Simulation summary

DFT (PBE) run on Sr2Mn3P4 (Ibam) finished: magnetic moment = 0.4 Bohr magnetons per atom
MACE-MPA-0 (machine-learned potential) run on gallium antimonide, +2% [111] uniaxial strain finished: E_strained − E_unstrained = 3.177 meV per atom, axial stress under uniaxial loading (tensile positive) = 1.705 GPa
PBE+D3(BJ) run on Nb2W2S7Se (P3m1), +1.5% [1-100] uniaxial strain (remark: doubtful) finished: electronic DOS in a window of about ±0.4 eV centered on the Fermi energy = 0.360 states/eV per atom
GW (G₀W₀@LDA) run on BN (F-43m), -1.5% uniaxial strain along [111] finished: calculated min. direct gap = 10.94 eV [observed: BN (hexagonal (layered), P63/mmc): smallest direct gap 6.42 eV (film, 300 K, photocurrent excitation spectroscopy)]
BLYP run on Pb2SSe (P4/mmm), +3% axial strain along [001] at fixed cross-section (remark: without LO-TO splitting) finished: highest optical phonon frequency at Γ = 81 1/cm
DFT (PBE) run on Pt2VSi (P2_1/m) finished: formation energy = -0.4 eV per atom
HSE06@PBE run on PbSi4C7 (P-6), +1.5% axial strain along [1-100] at fixed cross-section finished: calculated min. direct gap = 0.681 eV
DFT (PBE) run on Ti6GaBSb (P-6), P = 12 GPa finished: lattice parameter a = 6.833 angstrom, unit cell dimension c = 3.309 angstrom, theoretical density = 6.075 g/cm^3, average distance from each atom to its closest neighbor = 2.490 angstrom, minimum distance from Sb to its nearest neighbors = 2.723 angstrom, maximum first-shell bond length around antimony = 2.733 angstrom
hybrid DFT (HSE06) run on Cd2HgSTe2 (Imm2), -1.6% [001] uniaxial strain finished: calculated min. direct gap = 0.706 eV
GFN1-xTB (tight binding) run on germanium carbide (Cm), +2.4% [010] uniaxial strain finished: atomic volume = 13 Å3/atom
DFT (r2SCAN) run on Bi4O4TeSe (Cmmm), +2% [010] uniaxial strain finished: calculated E_g = 0.4 eV
PET-OMat-S (machine-learned potential) run on Pt8In2Se (P4/mmm) finished: atomic volume = 17 Å3/atom
DFT (PBEsol) run on Ga2AlP3 (P3m1), +2% equibiaxial strain in (0001), other strain components zero finished: calculated E_g = 1.4 eV
MACE-MPA-0 (machine-learned potential) run on ScAlN2 (I4_1/amd) finished: energy per atom referenced to the P3m1 structure = 15.26 meV per atom
DFT (PBEsol) run on Pd5ZnSe (P4/mmm) finished: atomic volume = 15 Å3/atom
PBE0@PBE run on WMoTe4, sheet finished: calculated E_g = 2.4 eV